| compound | symmetry | case | experimental value | functional | remark | result |
|---|---|---|---|---|---|---|
| t-HfO2 | - | - | HfO2 (phase not stated): band gap 5.68 eV (approximate value) | HSE06 | - | calculated energy band gap 6.37 eV |
| tetragonal Pt2Th | #139 | - | - | r2SCAN, for the best-conducting or the mean polarisation | - | energy of the first plasmon for the polarisation of highest conductivity or averaged over polarisations 1.02 eV |
| tetragonal Ge2Mg3Pt3Sn | #119 | - | - | r2SCAN, from the optical spectrum | - | plasma frequency of the conduction electrons 6.56 eV |
| ErRu2P2 | I4/mmm | - | - | r2SCAN | 4f moments left out | magnetization M 0.00 μB per atom |
| monoclinic InTe | #12 | - | InTe (I4/mcm): band gap 0.22 eV (polycrystal, optical absorption) | HSE06 | - | calculated energy band gap 1.03 eV |
| SrNi2Ge | P63/mmc | - | - | r2SCAN+rVV10 | - | formation enthalpy -0.41 eV/atom |
| tetragonal Pt4Re | #87 | - | - | r2SCAN, from the Fermi surface | - | mean plasma energy ħω_p 3.99 eV |
| cubic KO6W2 | #227 | - | - | r2SCAN | - | formation enthalpy -2.29 eV/atom |
| Ca2AgTa3O10 | I-4m2 | - | - | r2SCAN | - | average electron effective mass 0.45 mₑ |
| La2Th | R-3m | - | - | anisotropic Eliashberg theory in PBEsol | - | superconducting critical temperature Tc (anisotropic Migdal–Eliashberg) 4.2 K |
| CoBe3 | I4/mmm | - | - | r2SCAN | - | volume 8.3 Å³/atom |
| monoclinic AsF6Sb | #6 | - | - | HSE06 | - | calculated Eg (direct) 6.62 eV; calculated band gap with SOC 6.14 eV |
| rhombohedral N2ScZr | #166 | - | - | linear response in PBEsol | - | dimensionless e-ph coupling constant 0.46 |
| Y2Zr3O9 | P-1 | - | - | r2SCAN | - | volume 12.4 Å³/atom |
| orthorhombic N3NaTh2 | #71 | - | - | r2SCAN+rVV10 | - | minimum optical vibrational frequency 102 cm⁻¹; highest Γ-point phonon frequency including LO–TO splitting 601 cm⁻¹; total width of the hyperbolic bands 232 cm⁻¹ |
| Li2IrGa | F-43m | - | - | r2SCAN | - | minimum over directions of the r2SCAN phonon-limited resistivity ρ at 300 K 6.97 μΩ·cm; maximum-to-minimum directional resistivity ratio from the r²SCAN functional 1; phonon-limited resistivity at 77 K from the Ziman formula (r2SCAN) 1.13 μΩ·cm; r2SCAN phonon-limited TCR at 300 K 0.38 % per K; Drude mean free time of electrons at 300 K from the r2SCAN functional 15.7 fs; r2SCAN plasma frequency 6.69 eV |
| rhombohedral Au3Na2Si | #166 | - | - | linear response in PBEsol | - | dimensionless e-ph coupling constant 0.48 |
| monoclinic BeO10Si4Zn | #3 | - | - | r2SCAN | - | magnetization M 0.00 μB per atom |
| tetragonal CoPPd | #129 | - | - | r2SCAN | - | formation enthalpy -0.55 eV/atom |
| orthorhombic AgAu2In | #59 | - | - | r2SCAN | - | formation enthalpy -0.16 eV/atom |
| K2PbBe2F8 | R-3m | - | - | r2SCAN | - | formation enthalpy -3.21 eV/atom |
| cubic AuLiTe | #216 | - | - | a learned potential, at 300 K with vibrations, on a structure that the potential relaxed and DFT didn't | - | finite-temperature volume V at 300 K (MLIP, vibrations included) 21.95 Å³/atom |
| FeGaTe2 | C2/m | - | - | r2SCAN+rVV10 | - | largest atomic magnetic moment 3.13 μB; saturation magnetic polarisation Js 0.00 T; ferromagnetic stabilization energy relative to the lowest competing magnetic order -123 meV per magnetic atom |
| RbAgTe | P4/nmm | - | - | HSE06+D3 | - | magnetization M 0.00 μB per atom |
| monoclinic BaS2Sn | #14 | - | - | DD-r2SCANH with spin-orbit coupling | - | Eg^dir − Eg (DD-r2SCANH) 0.03 eV |
| HfGe | Fm-3m | - | - | r2SCAN | - | formation enthalpy -0.70 eV/atom |
| beta-BrHfN | - | - | - | r2SCAN, averaged at 300 K | - | avg. mh* 1.05 mₑ |
| HgZnPO4 | P-1 | - | - | PBE0 | - | electronic band gap at the PBE0 level 5.18 eV |
| LaTiNbO6 | P3 | - | - | r2SCAN | - | mass density 5.12 g cm⁻³; formation energy ΔEcp relative to the most competing phases 21 meV per atom; E_coh per atom 6.93 eV/atom |
| NaMgP | P4/nmm | temperature: 300 | - | Boltzmann equation in PBEsol | - | PBEsol mean lattice thermal conductivity κL at 300 K 2.27 W m-1 K-1 |
| hexagonal PPd6Si2 | #189 | - | - | r2SCAN | - | width of the energy window where the principal components of Re ε differ in sign 0.00 eV; CIELAB chroma 7; CIELAB lightness 81; a* (redness/greenness) -3; CIE b* 7; plasma energy (minimum over polarisation directions) 4.02 eV |
| rhombohedral F6KRa3 | #166 | - | - | r2SCAN, from the optical spectrum | - | plasma frequency of the conduction electrons 1.76 eV |